Simulation summary

[WC] LaTiO₃ (space group P3m1), at the lattice parameters of LaLuO₃: density of states within about 0.2 eV of the Fermi level = 0.730 states/eV per atom, spin polarisation near the Fermi level = 92.25 %, largest spin moment on one atom = 0.769 μB; vs experimental value: unstrained LaTiO3 (orthorhombic perovskite, GdFeO3-type, Pnma): ordered moment = 0.57 μB (for Ti, neutron powder diffraction)